Simulation summary

orthorhombic Au3 O2 Rb5 in No. 55; HISS; theoretical minimum direct band gap 2.354 eV
Al3AsSb2 in P63mc, (10-10) surface, 11.0 Å film; r²SCAN; theoretical minimum direct band gap 1.067 eV
orthorhombic Ca2 Cd1 Sb2 in No. 62, (001) surface, 8.7 Å film; AM05; theoretical minimum direct band gap 0.508 eV
tetragonal Be2 N2 Sr1 in No. 140, (100) surface, 5.6 Å film; HSE12; theoretical minimum direct band gap 2.611 eV
ScAsSe in Pnma, (001) surface, 18.1 Å film; HSE06; theoretical minimum direct band gap 1.030 eV
tetragonal B1 Cu1 O2 in No. 122; HISS; theoretical minimum direct band gap 4.166 eV
hexagonal PbO (lead monoxide) in No. 186, 2D sheet, 1 layer; vdW-DF-cx; theoretical minimum direct band gap 2.476 eV; vs measured: bulk PbO (P4/nmm): smallest direct gap = 2.84 eV (300 K, optical absorption)
NaLiSeO4 in I-4; HSEsol; theoretical minimum direct band gap 6.325 eV
cubic S1 Se1 Sn1 in No. 216, (110) surface, 9.4 Å film; HSE06; theoretical minimum direct band gap 1.331 eV
2H delafossite YCuO₂, (112̄0) surface, 3.5 Å film; HISS; theoretical minimum direct band gap 4.367 eV
Al4AsSb3 in P3m1, (11-20) surface, 10.6 Å film; HSE06; theoretical minimum direct band gap 1.900 eV
monoclinic Al1 Ga2 In1 Se6 in No. 15; HSE06; theoretical minimum direct band gap 1.078 eV